DFT results

According to r2SCAN+U, La$_2$MnO$_4$ (Cmce) has an atomic volume of 14.7 Å³/atom.
At the DFT (PBE) level, NaMn$_3$O$_6$ (Cm) shows a magnetic moment per atom of 0.20 μ_B/atom.
According to hybrid DFT (HSE06), LuZrNS$_2$ (P4/nmm) has a calculated bandgap energy of 0.00 eV.
According to DFT (r2SCAN), hexagonal Cs1 Ir1 S2 (P63/mmc) has a magnetic moment per atom of 0.00 μ_B/atom.
At the r2SCAN+rVV10 level, K$_2$Be$_5$C$_3$N$_8$ (P1) shows a formation enthalpy of -0.79 eV/atom.
At the DFT (r2SCAN) level, Li$_3$AlO$_3$ (P-31m) shows a bulk elastic modulus of 105 GPa.
At the DFT (r2SCAN) level, KUO$_3$ (Pm-3m) shows a largest atom-resolved magnetic moment of 0.92 μB, a spontaneous magnetization of 0.00 T and an energy of the lowest non-ferromagnetic order relative to the ferromagnetic state of -15.1 meV per magnetic atom. Experiment gives KUO3 (Pm-3m) an ordered moment of 0.2 μB (for U, low-temperature neutron powder diffraction).
According to r2SCAN+rVV10, Mn$_2$VBr$_6$ (P2/m) has a formation enthalpy of -1.21 eV/atom.
According to DFT (r2SCAN), CsRbI2 (R-3m) has a magnetic moment per atom of 0.00 μ_B/atom.
At the DFT (r2SCAN) level, TiTa$_2$B$_4$ (Immm) shows a mass density of 10.65 g/cm³, an E$_{compound}$ − E$_{competing}$ phases of 15 meV atom⁻¹, a cohesive energy of the solid of 7.45 eV/atom and a density of states at the Fermi level of 0.18 per eV per atom.
According to DFT (r2SCAN), V$_2$MoRuP$_4$ (Fmm2) has an atomic volume of 13.7 Å³/atom.
At the DFT (r2SCAN) level, Rb$_4$AuI$_3$ (I4/mmm) shows a formation enthalpy of -1.35 eV/atom.
At the DFT (r2SCAN) level, YMnPd (Imma) shows a mass density of 7.24 g/cm³, a cohesive energy of the solid of 4.35 eV/atom and a density of states at the Fermi level of 0.754 per eV per atom.
At the r2SCAN+rVV10 level, Cr$_3$O$_2$F$_4$ (P4$_1$2$_1$2) shows a formation enthalpy of -2.67 eV/atom.
At the hybrid DFT (HSE06) level, YLi<sub>2</sub>RbSb<sub>2</sub> (P-3m1) shows a calculated bandgap energy of 1.18 eV.
At the r2SCAN+U level, Li$_2$CrCl$_4$ (Cmce) shows an atomic volume of 19.5 Å³/atom. Experiment gives Li2CrCl4 (C2/c) a volume of 20.39 Å³/atom (diffraction).